Computed values

According to optB86b-vdW, scandium palladium copper germanide (ScPdCuGe$_{2}$) in I$\bar{4}$m2 (under biaxial strain of -2.4% in the (001) plane) has a mean atomic volume of 16 Å³ per atom.
At the r²SCAN level, SrV2O6 in C2/m (+2.4% biaxial strain in the (010) plane) shows a min. optical phonon freq. at Γ (imag. as negative) of 76.46 1/cm, an orientationally averaged electronic relative permittivity ε$_{r}$,∞ of 4.270 and a zero-frequency electronic refractive index (directional average) of 2.066.
According to HSE06, the Ir-Rh-Pt compound IrRh$_{2}$Pt in I4/mmm has a calculated energy band gap of 0.0 eV.
At the HSE06 level, the V-Pd-Ga compound VPdGa$_{2}$ in P4/mmm shows a calculated energy band gap of 0.0 eV.
At the PET-OMat-S+D3(BJ) (machine-learned potential) level, yttrium silver selenide (YAgSe$_{2}$) in P$\bar{3}$m1 shows a polycrystalline shear modulus in the Voigt-Reuss-Hill approximation of 21.19 GPa, a modulus of elasticity (Hill average) of 57.51 GPa, an elastic constant C$_{11}$ of 106.0 GPa, an elastic constant C$_{12}$ of 50.20 GPa, an elastic constant C$_{13}$ of 44.90 GPa and an elastic constant C$_{33}$ of 111.7 GPa.
At the HSE06 level, HgZn$_{3}$S$_{2}$Se$_{2}$ in Pm (+3% strain applied along the [100] axis) shows a mean atomic volume of 23 Å³ per atom.
According to HSE06+BSE, cesium beryllium chloride (CsBeCl$_{3}$) in Cmc2$_{1}$ has a refractive index at λ = 589 nm from the Bethe–Salpeter equation of 1.760.
At the PBEsol level, CsRbAuCl in F-43m shows an elastic constant C$_{44}$ of 6.52 GPa, a VRH Poisson's ratio of 0.282, a v$_{L}$ (polycrystal) of 2.223 km/s, a transverse elastic wave velocity in the polycrystal of 1.224 km/s and a Debye characteristic temperature from elastic data of 125.8 K.
According to PBEsol, Al7PSb6 in I-4m2 (remark: without LO-TO splitting) has a highest Γ-point phonon frequency of 371 1/cm.
According to HSE06+D3(BJ), α-Bi$_{2}$SeO$_{5}$ (biaxially strained by +4.5% in the (001) plane, cell otherwise fixed) has a calculated energy band gap of 4.1 eV.
At the PET-MAD-S 1.6 (machine-learned potential) level, the Y-Pb compound YPb$_{2}$ in Cmcm (under biaxial strain of -0.75% in the (100) plane) shows a mean atomic volume of 28 Å³ per atom. In the lab, unstrained YPb2 (Cmcm) shows a volume of 27.77 Å³/atom (diffraction).
According to MACE-MPA-0 (machine-learned potential), Ba2HgCu in R3m has a compression modulus of 10 GPa.
According to r2SCAN+SOC, gold boride (Au$_{2}$B) in P6$_{3}$/mmc has a heat of formation of 0.5 eV atom⁻¹.
At the vdW-DF level, NbNi2 in Fd-3m shows a min. optical phonon freq. at Γ (imag. as negative) of 38.70 1/cm.
At the HSE06 level, the Rh-Pt-Al compound Rh$_{3}$PtAl$_{4}$ in Pmmm (6 GPa) shows a density of states N(E) averaged over approximately E$_{F}$ ± 0.2 eV of 0.178 states/eV per atom.
According to SCAN, Pb2SnS2Te in P-3m1 has a mean atomic volume of 28 Å³ per atom.
At the r²SCAN level, potassium mercury aluminum sulfide (KHg$_{2}$AlS$_{4}$) in I222 (1 GPa) shows a calculated smallest direct gap of 2.177 eV.
According to PBEsol, ordered Sn$_{0.25}$Si$_{0.75}$ in P$\bar{4}$m2 (2 GPa) has a min. optical phonon freq. at Γ (imag. as negative) of 81.55 1/cm, an isotropic average of the lattice thermal conductivity tensor at room temperature of 47.59 W/(m·K), a κ$_{ph}$(300 K) perpendicular to the c axis of 52.39 W/(m·K), a c-axis lattice thermal conductivity at room temperature of 37.97 W/(m·K) and a mean κ$_{lat}$ of the monoisotopic crystal at room temperature of 53.42 W/(m·K).
According to HISS, BaScSiF in P4/nmm (under biaxial strain of +0.75% in the (100) plane) has a min. optical phonon freq. at Γ (imag. as negative) of 58.63 1/cm.
At the MACE-MPA-0 (machine-learned potential) level, sodium gallium lead oxide (NaGaPbO$_{4}$) in I$\bar{4}$ shows an elastic constant C$_{44}$ of 24.05 GPa, a VRH Poisson's ratio of 0.320, a v$_{L}$ (polycrystal) of 3.726 km/s, a transverse elastic wave velocity in the polycrystal of 1.916 km/s and a Debye characteristic temperature from elastic data of 245.5 K.
According to HSE06, Cd4HgSeTe4 in I-4 (+2.4% uniaxial strain along [110]) has a cell parameter along the c axis of 6.396 Å, a volumetric mass density of 6.019 g/cm^3, a mean distance to the closest neighbouring atom of 2.762 Å, a smallest first-neighbour distance of selenium of 2.684 Å, a first-shell Se bond distance (max.) of 2.691 Å and an average strain perpendicular to the loading direction of -0.857 %.
At the HSE06 level, ordered PtSi$_{0.5}$Ge$_{1.5}$ in P3m1 shows a density of states N(E) averaged over approximately E$_{F}$ ± 0.2 eV of 0.287 states/eV per atom.
According to vdW-DF2, Be$_{2}$Zn$_{3}$CdSe$_{2}$Te$_{4}$ in C2 has a mean atomic volume of 28 Å³ per atom.
At the PBEsol+D3(BJ) level, In$_{3}$Ga$_{2}$AsSb$_{4}$ in R3m shows a heat of formation of 0.0 eV atom⁻¹.